DFT results

Crystal, Space group, Case, Theory, Remark, Result, observed
RbVGe₃O₈, Cm, -, PBE+U, -, lattice constant a 14.06 Å; lattice constant b 2.980 Å; lattice constant c 9.989 Å; β of the conventional cell 133.9 °, -
PtS2, P-3m1, -, rev-vdW-DF2, -, volume 18 Å³/atom, volume = 18.26 Å³/atom (diffraction)
Cs2AgAsI6, Fm-3m, at 2 GPa, HSE06@PBE, -, calculated band gap 0.8 eV, -
GaAlO₃, -, two-dimensional structure, HSEsol, -, calculated smallest direct gap 3.751 eV, -
Cu3In2AlO6, C2/m, -, TPSS, doubtful, hole mass (harmonic mean over directions) 3.597 m_e, -
Hf₃Zr₃CN₅, Cm, -, PET-MAD-S 1.6 (machine-learned potential), -, bulk modulus 239 GPa, -
SbFeO₂F₂, C2/c, -, LDA, -, largest spin moment on one atom 3.869 μB, -
CoNiSi₄, R3̄m, (0001) in-plane biaxial strain of +1%, r²SCAN, -, strain normal to the (0001) plane -0.605 %, -
FeB4, Pnnm, -, GGA-PBEsol, -, lattice constant a 4.469 Å; lattice constant b 5.264 Å; lattice constant c 2.992 Å; density 4.676 g/cm³; mean distance to the nearest neighbour 1.758 Å; shortest distance from B to its first shell of neighbours 1.700 Å, "a = 4.579, b = 5.298, c = 2.999 Å (orthorhombic Pnnm, single crystal X-ray diffraction, on the paper's own axes)"
AgCu₂Sn, F4̄3m, -, GGA-PBEsol, -, density 9.455 g/cm³; mean distance to the nearest neighbour 2.722 Å; lattice constant a 6.287 Å; mean distance from the Sn site to its 8 nearest neighbours 2.722 Å, -
Ag5NiSn2, Pmm2, at 12 GPa, vdW-DF2, -, volume 18 Å³/atom, -
TaNb₂CN₂, P3m1, "+1.5% biaxial strain parallel to (0001), zero out-of-plane strain", GGA-PBE, -, density of states within about 0.2 eV of the Fermi level 0.414 states/eV per atom, -
zinc-blende GaN, F4̄3m, uniaxially strained by +2.4% along [001], GFN1-xTB (tight binding), -, lowest optical phonon at the zone centre (negative if imaginary) 402.7 cm⁻¹, -
Ga₄Al₂P₅Sb, Cm, -, vdW-DF-C09, -, hole mass (harmonic mean over directions) 0.202 m_e, -
CaZn₃O₄, R3m, -, r²SCAN, -, formation energy -1.9 eV/atom, -
B2 MnPt, Pm-3m, -, WC, not the ground state, magnetic moment 2.2 μB/atom, -
BaCaTi₂O₆, Pm, -, HSE, -, calculated smallest direct gap 3.704 eV, -
GeSi8C3, Cm, -, AM05, doubtful: it includes the strain energy of another functional's geometry, formation energy 0.3 eV/atom, -
Al₃PAs₂, P3m1, -, PBE0, -, calculated smallest direct gap 3.540 eV, -
Pb₃F₅I, Cmc2₁, shear strain of +2.4% between the [010] and [100] directions, HSE06@PBE, -, calculated smallest direct gap 4.339 eV, -
Ga₃PAs₂, P3m1, -, GGA-PBE, -, volume 23 Å³/atom, -
MnI2, -, sheet, GGA-PBE, not the ground state, lowest optical phonon at the zone centre (negative if imaginary) 61.80 cm⁻¹, -
zinc-blende AlAs, F-43m, "+4.5% uniaxial strain along [001], other dimensions held", PET-MAD-S 1.6 (machine-learned potential), -, "energy relative to the unstrained cell 14.89 meV/atom; uniaxial stress, positive in tension 4.547 GPa", -
AlB3As4, Imm2, at 1.5 GPa, r2SCAN+rVV10, "doubtful: the average over energy may be far from the value at the Fermi level itself, and can even change the other way", density of states within about 0.4 eV of the Fermi level 0.139 states/eV per atom, -